TiVSi4 (No. 13) | LDA | unit cell dimension a 5.790 Å | cell length b 4.629 Å | cell parameter along the c axis 5.771 Å | theoretical density 4.538 g cm⁻³ | mean distance to the closest neighbouring atom 2.459 Å | lattice parameter β (conventional cell) 92.41 °
InGe2BiSe5 (P3m1), Sb substituting for Ge (site 2 of 2), 25% Sb | rev-vdW-DF2 | unit cell dimension a 4.028 Å | average distance from the impurity site to the 3 nearest atoms 2.804 Å | per-atom volume change ΔV/V0 0.993 %
SnPtSe4 (P-3m1), Bi substituting for Se (next to 3 Sn), 1 in 16 | PBE+D3(BJ) | unit cell dimension a 3.839 Å | cell parameter along the c axis 10.69 Å | average distance from the impurity site to the 3 nearest atoms 2.985 Å | per-atom volume change ΔV/V0 0.928 %
TaWMo2 (No. 225) | PBE | unit cell dimension a 6.400 Å
Si3C2Ge (No. 6), phosphorus substitutional on germanium (site 1 of 2), substitution level 1/4 | PBE | unit cell dimension a 5.953 Å | cell length b 3.287 Å | cell parameter along the c axis 8.159 Å | average distance from the impurity site to the 4 nearest atoms 2.250 Å | per-atom volume change ΔV/V0 -1.218 %
Sr2SeS (No. 123) | r2SCAN | unit cell dimension a 4.360 Å | cell parameter along the c axis 6.166 Å | theoretical density 4.055 g cm⁻³ | mean distance to the closest neighbouring atom 3.083 Å | minimum interatomic distance 3.083 Å
LaNiBN (No. 129), aluminum substitutional on nickel, substitution level 1/8 | LDA | unit cell dimension a 3.679 Å | cell parameter along the c axis 7.420 Å | average distance from the impurity site to the 4 nearest atoms 2.184 Å | per-atom volume change ΔV/V0 1.451 %
Cu3AsSe4 (No. 121), mercury substitutional on copper (site 1 of 2), substitution level 1/12 | PBEsol | unit cell dimension a 5.589 Å | cell parameter along the c axis 11.08 Å | average distance from the impurity site to the 4 nearest atoms 2.624 Å | per-atom volume change ΔV/V0 2.701 %
Mo3ReS8 (No. 25), arsenic substitutional on sulfur (site 3 of 4), dopant: As, 3.12% | r2SCAN+D3(BJ) | unit cell dimension a 3.172 Å | cell length b 12.33 Å | cell parameter along the c axis 5.495 Å | average distance from the impurity site to the 3 nearest atoms 2.533 Å | per-atom volume change ΔV/V0 0.556 %
NbPS (Immm) | PBEsol | unit cell dimension a 3.396 Å | cell length b 4.685 Å | cell parameter along the c axis 11.89 Å | theoretical density 5.474 g cm⁻³ | mean distance to the closest neighbouring atom 2.449 Å | minimum interatomic distance 2.224 Å; vs experiment: a = 3.438, b = 4.725, c = 11.88 Å (diffraction, on the paper's own axes), density 5.29 g/cm³ (powder)
Pt2BiSn (P-6m2) | PBE | unit cell dimension a 4.303 Å | cell parameter along the c axis 5.556 Å | theoretical density 13.38 g cm⁻³ | mean distance to the closest neighbouring atom 2.782 Å | mean bond length at the Pt site for 8-fold coordination 2.829 Å
Ti2GeSi3 (No. 20), arsenic substitutional on germanium, substitution level 1/4 | PBEsol | unit cell dimension a 8.267 Å | cell length b 8.562 Å | cell parameter along the c axis 4.810 Å | average distance from the impurity site to the 14 nearest atoms 2.851 Å | per-atom volume change ΔV/V0 -0.119 %
NaFeAs (P4/nmm), Co substituting for Fe, 1 in 8 | PBEsol | unit cell dimension a 3.875 Å | cell parameter along the c axis 6.813 Å | average distance from the impurity site to the 4 nearest atoms 2.320 Å | per-atom volume change ΔV/V0 -0.094 %
B19 TiAu (No. 51) | PBEsol | unit cell dimension a 4.602 Å | cell length b 2.866 Å | cell parameter along the c axis 4.925 Å | theoretical density 12.52 g cm⁻³ | mean distance to the closest neighbouring atom 2.793 Å | minimum interatomic distance 2.793 Å; vs experiment: a = 4.6, b = 2.93, c = 4.85 Å (powder, X-ray diffraction, on the paper's own axes)
laitakarite (Bi4Se3) (No. 166), lead substitutional on bismuth (next to 6 Se), dopant: Pb, 6.25% | rev-vdW-DF2 | unit cell dimension a 4.276 Å | cell parameter along the c axis 40.70 Å | average distance from the impurity site to the 6 nearest atoms 3.073 Å | per-atom volume change ΔV/V0 0.016 %
KNa5S6 (No. 38) | LDA | unit cell dimension a 5.204 Å | cell length b 13.17 Å | cell parameter along the c axis 7.684 Å
MgI2, tellurium substitutional on iodine in a sheet, substitution level 1/24 | PBE | unit cell dimension a 4.186 Å | thickness t measured between outermost atomic centres 3.503 Å | average distance from the impurity site to the 3 nearest atoms 2.944 Å | relative change in area per atom -0.707 %
CoNiSi4 (No. 59) | PBEsol | unit cell dimension a 3.763 Å | cell length b 5.339 Å | cell parameter along the c axis 7.556 Å
LaPd2As2 (I4/mmm), Au substituting for Pd, 1 in 10 | PBE | unit cell dimension a 4.342 Å | cell parameter along the c axis 10.67 Å | average distance from the impurity site to the 4 nearest atoms 2.657 Å | per-atom volume change ΔV/V0 1.100 %
delafossite CuInO2 (No. 166), germanium substitutional on indium, substitution level 1/7 | PBE | unit cell dimension a 3.321 Å | cell parameter along the c axis 17.57 Å | average distance from the impurity site to the 6 nearest atoms 1.983 Å | per-atom volume change ΔV/V0 -2.033 %
YBiAl2O6 (No. 155), titanium substitutional on yttrium, substitution level 1/4 | PBE | unit cell dimension a 5.341 Å | cell parameter along the c axis 12.96 Å | average distance from the impurity site to the 3 nearest atoms 2.046 Å | per-atom volume change ΔV/V0 -0.578 %
ScInAlN3 (P3m1) | PBEsol | unit cell dimension a 3.122 Å | cell parameter along the c axis 7.612 Å
MoCr2Si6 (No. 21) | PBE | unit cell dimension a 4.510 Å | cell length b 7.765 Å | cell parameter along the c axis 6.450 Å
SnSi3 (P-3m1) | PBEsol | unit cell dimension a 4.016 Å | cell parameter along the c axis 13.34 Å